Formula & Symmetry & Case & measured & Functional & Remark & Result \\
\hline
L21 ZrRu2Sn & - & - & - & optB86b-vdW & - & formation energy per atom -0.60 eV/atom \\
titanium disulfide & P63/mmc & - & TiS2 (C2/m): volume 39.12 Å³/atom (diffraction) & DFT (LDA) & - & cell volume per atom 17.6 Å³/atom \\
Nb10PdPt & C2/m & - & - & DFT-r2SCAN & - & cell volume per atom 17.4 Å³/atom \\
Pb3CdSe4 & P4/mmm & uniaxial strain ∥ [110]: -4.5%, transverse dimensions constant & - & DFT-r2SCAN & - & theoretical E_gap 0.00 eV \\
MnPd5 & Cmmm & - & - & WC & - & DOS near EF (about ±0.2 eV) 1.169 states/eV per atom; spin polarization around the Fermi energy 14.82 %; largest local magnetic moment (spin contribution) 3.841 Bohr magnetons \\
Ba2LaTaO6 & R-3 & +0.75% uniaxial strain along [1-100] & - & rSCAN & doubtful & directional harmonic mean hole mass ⟨1/mh*⟩⁻¹ 1.627 mₑ \\
rh-indium(III) oxide & - & - & In2O3 (Ia-3): electron mass 0.3 m_e (density-of-states) & HLE16 & - & me* 0.23 mₑ \\
Cd7STe6 & I-4m2 & at the lattice parameters of Hg7STe6 & - & DFT-r2SCAN & - & mean nearest-neighbour (NN) spacing 2.796 Å; average distance from the Cd site to its 4 nearest neighbors 2.811 Å \\
ScAg2AsS4 & P2/m & - & - & DFT-r2SCAN & - & average distance from the As site to its 6 nearest neighbors 2.593 Å \\
TiPtTe4 & P2/m & - & - & r²SCAN+D3(BJ) & - & cell length a 6.056 Å; b-axis length 3.943 Å; c lattice constant 6.747 Å; crystal density 7.767 g/cm^3; mean nearest-neighbour (NN) spacing 2.718 Å; β angle of the conventional unit cell 90.50 deg \\
Al5As3Se3 & Pmm2 & under 1.5 GPa pressure & - & mBJ & doubtful & me* 0.38 mₑ \\
Ag4Ni4Bi & I4/mmm & - & - & PET-OMat-S (machine-learned potential) & - & c44 39.65 GPa; ν_VRH 0.369; isotropic aggregate VP 3.792 km/s; aggregate shear-wave velocity VS 1.729 km/s; θD^el 231.6 K \\
Pt4Ag3Sn & I4/mmm & (110) plane strained biaxially by +2.4%, remaining dimensions unchanged & - & SG4 & - & theoretical E_gap 0.00 eV \\
KHI2 & R-3m & - & - & HISS & - & c13 7.22 GPa; c33 17.54 GPa; c44 1.01 GPa; ν_VRH 0.422; isotropic aggregate VP 1.884 km/s; aggregate shear-wave velocity VS 0.692 km/s \\
LiZnCdGaSe4 & I-4 & (110) biaxial strain, ε = +1.5% & - & DFT-HSE06 & - & c lattice constant 11.47 Å; crystal density 4.713 g/cm^3; mean nearest-neighbour (NN) spacing 2.482 Å; shortest Li–neighbor distance in the first coordination shell 2.567 Å; maximum distance from Li to its first-shell neighbors 2.591 Å; strain component in the direction normal to (110) -1.194 % \\
CoIn2 & Fddd & - & - & r²SCAN+SOC & - & theoretical E_gap 0.00 eV \\